rev-vdW-DF2 run on hexagonal ordered W0.5Mo0.5Te2 in P-6m2, external pressure of 1 GPa finished: cell volume per atom = 25.0 Å³ per atom
DFT (LDA) run on orthorhombic GeHfO4 in Cmmm, (001) plane strained biaxially by +2% finished: static ε_r = 21.0
PBE+D3(BJ) run on OPb, two-dimensional (2D) nanosheet, +0.5% uniaxial strain along the shortest lattice vector finished: theoretical band gap = 2.72 eV
rVV10 run on trigonal Ge2Te5V2 in P-3m1, P-3m1 atomic arrangement with 43% mixed pairs (remark: doubtful) finished: density of electronic states g(E) within roughly 0.4 eV on either side of the Fermi level = 0.659 states/eV per atom, spin polarization near the Fermi level = 86.03 %
DFT (r2SCAN) run on orthorhombic BiNbO4 in Cmmm finished: cell volume per atom = 14.1 Å³ per atom [experiment: BiNbO4 (P-1): volume 13.55 Å³/atom (diffraction)]
DFT-PBEsol run on trigonal CN2Zr3 in P-3m1, (0001) plane strained biaxially by -1% finished: a = 3.222 Å, cell length c = 8.001 Å, crystal density = 7.242 g/cm^3, mean NN distance = 2.275 Å, smallest first-neighbour distance of zirconium = 2.266 Å, longest Zr–X distance (X = first-shell neighbor) = 2.317 Å
optB88-vdW run on B1 NZr (remark: without LO-TO splitting) finished: maximum zone-center phonon frequency (no LO-TO splitting) = 483 cm^-1
DFT-PBEsol run on rock-salt GeTe finished: E_f = -0.09 eV atom⁻¹ [experiment: GeTe (R3m): formation enthalpy -7.8 kcal/mol, or -0.169 eV/atom (298 K)]
vdW-DF run on SnHgSeTe in Pm, -0.8% biaxial strain in the (100) plane (remark: doubtful: the k-mesh, or the interpolation on it, may be too coarse) finished: density of electronic states g(E) within roughly 0.2 eV on either side of the Fermi level = 0.351 states/eV per atom
DFT (r2SCAN) run on trigonal NiSn2Zn in P-3m1, (0001) biaxial strain, ε_∥ = -3%, ε_⊥ = 0 (remark: doubtful) finished: E_strain = 24.45 meV/atom
DFT (r2SCAN) run on orthorhombic KO6ScTi2 in Amm2 finished: theoretical E_g^dir = 3.397 eV
PBEsol+D3 run on AlN, uniaxially strained by +0.8% along [0001] (remark: without LO-TO splitting) finished: maximum zone-center phonon frequency (no LO-TO splitting) = 723 cm^-1 [experiment: AlN (F-43m): highest zone-centre phonon 646 cm⁻¹ (film, infrared spectroscopic ellipsometry)]
DFT-PBEsol run on α-LiFeO2-type InLiO2, external pressure of 10 GPa (remark: without LO-TO splitting) finished: maximum zone-center phonon frequency (no LO-TO splitting) = 581 cm^-1
DFT-PBE run on rhombohedral Cd4Mg2S7Zn in R-3m, (0001) biaxial strain, ε_∥ = +2%, ε_⊥ = 0 finished: E_strain = 7.998 meV/atom, average in-plane stress (σ_xx + σ_yy)/2 (tensile > 0) = 3.170 GPa
PET-OMAD-S (machine-learned potential) run on cubic KSb2 in Fd-3m finished: G_H = 17.28 GPa, E_Hill = 44.64 GPa, elastic modulus C11 = 53.58 GPa, elastic modulus C12 = 26.74 GPa, elastic modulus C44 = 20.47 GPa, polycrystalline Poisson's ratio ν (Hill average) = 0.291
optB88-vdW run on trigonal ordered Hf0.25Ti0.75S1.75Se0.25 in P3m1, external pressure of 4.5 GPa finished: density of electronic states g(E) within roughly 0.4 eV on either side of the Fermi level = 0.204 states/eV per atom